We ran r2SCAN+rVV10 on a Zn(Ga) center in a sheet of ordered In₀.₇₅Ga₀.₂₅Se₀.₇₅S₀.₂₅ (site fraction 1/4) and found that its substitutional energy is 0.83 eV.
When the magnesium manganese fluoride MgMn₂F₆ (space group R3̄) is calculated with GGA-PBEsol, the elastic stiffness c44 is 15.89 GPa, the maximum local spin moment is 4.279 Bohr magnetons, the Poisson's ratio (Voigt–Reuss–Hill average) is 0.188, the isotropic aggregate VP is 3.455 km/s, the shear sound speed (polycrystalline) is 2.142 km/s and the Debye temperature from elastic constants is 283.5 K.
We ran TASK on an Au(Al) center in rhombohedral perovskite BiAlO₃ (site fraction 1/8) and found that its cell spin magnetic moment is 1.997 Bohr magnetons and its maximum local spin moment is 0.939 Bohr magnetons.
We ran r²SCAN on the (110) face of Fe-Pt-Ni compound Fe₂Pt₃Ni (space group P4/mmm) (t_film = 7.6 Å) and found that its magnetization M is 1.45 μB per atom.
We ran HSE on a neutral V(Ti) center (site 2 of 3) in ordered Hf₀.₅Ti₂.₅N₂ (space group P1̄) (30-atom supercell, referenced to the pure elements) (remark: doubtful: it includes the strain energy of another functional's geometry) and found that its formation energy is 3.05 eV.
We ran HSE on the (112̄0) face of radium calcium arsenide RaCa₂As₂ (space group P3̄m1) (t_film = 7.3 Å) and found that its calculated minimum direct band gap is 1.239 eV.
When Hf5NbRu4 (space group P4/mmm) is calculated with PET-OMAD-S (machine-learned potential), the lowest zone-center optical phonon frequency (negative if imaginary) is 45.88 cm-1.
When the (0001) face of Mg-Ag-Al compound MgAg₄Al₂ (space group R3̄m) (t_film = 20.8 Å) is calculated with PBEsol+SOC, the density of states N(E) averaged over approximately EF ± 0.2 eV is 0.278 states/eV per atom.
We ran r²SCAN on HfTaCN (space group P3m1) and found that its a-axis lattice constant is 3.109 angstrom and its unit cell dimension c is 5.438 angstrom.
We ran MEAM (force field) on the (101̄1) face of Co-Pt compound CoPt₄ (space group R3̄m) (t_film = 7.1 Å) and found that its specific surface energy is 2.17 J/m^2.
We ran HSE on a Cl(O) center in ScOF (space group P4₁2₁2) (x_Cl = 12.5%) and found that its cell spin magnetic moment is 1 Bohr magnetons.
When bulk Sb2O3 (Pccn) is measured, the band gap is 3.32 eV (powder, UV-Vis diffuse reflectance). We ran GGA-PBEsol on the (001) surface of Sb2O3 (space group Pccn) (8.1 Å film) and found that its calculated bandgap is 2.10 eV.